Calculated properties

Crystal	Symmetry	Case	measured	Method	Ionisation energy [eV]
ordered AlP0.5As0.5	P3m1, No. 156	(11-20) slab, 11.8 Å film	-	PBEsol	5.52
alpha-quartz SiO2	-	(0001) slab, 5.5 Å film	SiO2 (amorphous): ionisation energy 9.4 eV	RPBE	8.14
bronze-phase TiO2	-	(001) slab, 12.5 Å film	TiO2 (P42/mnm): ionisation energy 7.36 eV (single crystal, (001) face, photoelectron spectroscopy)	PBEsol	6.96
MgSiO3	Pnma, No. 62	(001) slab, 7.2 Å film	-	PBE	6.65